DFT results

compound  space group  case  measured  theory  remark  result
HfTi3NbN5  R3m  -1% biaxial strain in the (0001) plane  -  LDA  -  electronic density of states near the Fermi level (within about 0.2 eV) 0.386 states/eV per atom
orthorhombic RbFeTlF6  Imma, orthorhombic  -  -  PBE+U  -  unit-cell parameter a 7.709 Å; cell length b 7.908 Å; c 10.57 Å
Ga3PAs2  Imm2  -1.5% uniaxial strain along [001]  -  GFN1-xTB (tight binding)  without LO-TO splitting  ω_max(Γ) 310 cm^-1
orthorhombic TaNb2  Fmmm, orthorhombic  biaxially strained by -2.4% in the (001) plane, cell otherwise fixed  -  PBE  -  electronic density of states near the Fermi level (within about 0.2 eV) 1.401 states/eV per atom; ⟨v_F⟩ 4.787 10⁵ m/s; strain energy 27.44 meV/atom; average of the two in-plane principal stresses (tension taken as positive) -10.41 GPa
NdMn6Pb6  Immm  -  -  PBE  -  heat of formation 0.23 eV per atom
SbGaS2Te  Imm2  at 1 GPa  -  r2SCAN  -  longest Sb bond length in the first coordination shell 2.835 Å; volumetric strain -4.812 %
trigonal AgAlTe2  P-3m1, trigonal  -  -  PBEsol  -  lowest q = 0 optical phonon frequency ν_opt (minus sign if imaginary) 56.58 cm^-1
monoclinic SnGe2Te3  Cm, monoclinic  biaxially strained by -3% in the (100) plane, cell otherwise fixed  -  PET-OMat-S (machine-learned potential)  -  strain energy 17.46 meV/atom; average of the two in-plane principal stresses (tension taken as positive) -3.289 GPa
La2TlAlO6  P4/mmm  -  -  PET-OMat-S (machine-learned potential)  without LO-TO splitting  ω_max(Γ) 816 cm^-1
MnInAl  Fmmm  -2.4% biaxial strain in the (010) plane, other dimensions held  -  PBEsol  -  electronic density of states near the Fermi level (within about 0.2 eV) 0.561 states/eV per atom; spin polarization around the Fermi energy -9.05 %; largest atomic spin magnetic moment 1.494 μ_B; strain energy 11.02 meV/atom; average of the two in-plane principal stresses (tension taken as positive) -4.341 GPa
rhombohedral AlBAsSb  R3m, rhombohedral  under biaxial strain of -0.75% in the (0001) plane  -  r2SCAN  -  out-of-plane strain normal to (0001) 0.383 %
monoclinic Bi3Mn2FeO9  C2/m, monoclinic  -  -  PBE+U  -  largest atomic spin magnetic moment 4.290 μ_B
tetragonal MgSnZn2O4  P-42m, tetragonal  -0.8% uniaxial strain parallel to [001]  -  PBEsol  -  strain energy 0.173 meV/atom; σ (uniaxial, tension positive) -0.428 GPa
tetragonal CaNiGeH  P4/nmm, tetragonal  -  a = 3.999, c = 7.76 Å (diffraction)  PBEsol  -  unit-cell parameter a 3.948 Å; c 7.561 Å; D_calc 4.859 g/cm3; average distance from each atom to its closest neighbor 2.303 Å; shortest H–neighbor distance in the first coordination shell 2.283 Å; longest H bond length in the first coordination shell 2.283 Å
monoclinic Ba2Al4AsP3  P2_1, monoclinic  -  -  PBE+D4  -  average volume per atom 23.9 A^3/atom
rhombohedral Li2NbBiO6  R3, rhombohedral  -  -  GW (G₀W₀@PBE)  -  theoretical minimum vertical band gap 2.810 eV
CuAu-ordered GaAlAs2  P-4m2  -  -  rSCAN  -  average volume per atom 22.9 A^3/atom
β-Sn  I4_1/amd, tetragonal  -  volume = 27.06 Å³/atom (298 K, diffraction)  GFN1-xTB (tight binding)  -  average volume per atom 22.2 A^3/atom
cubic TiCoMoAl  F-43m, cubic  -  -  PBE  without LO-TO splitting  ω_max(Γ) 319 cm^-1
hexagonal Sc2Mn2N3Cl3  P-6m2, hexagonal  -  -  PBE  -  average volume per atom 16.2 A^3/atom
MgAg2  P63/mmc  -  -  PET-OMat-S (machine-learned potential)  -  average volume per atom 19.8 A^3/atom
trigonal Pb6S5Se  P-3m1, trigonal  -  -  LDA  -  lowest q = 0 optical phonon frequency ν_opt (minus sign if imaginary) 30.28 cm^-1
Ba2AlNbO6  Fm-3m  -  -  PBEsol  -  static k value 25.6
ferruccite (NaBF4)  Cmcm  +1.2% shear strain between [010] and [001]  -  LDA  -  conduction-band effective mass 0.61 m_0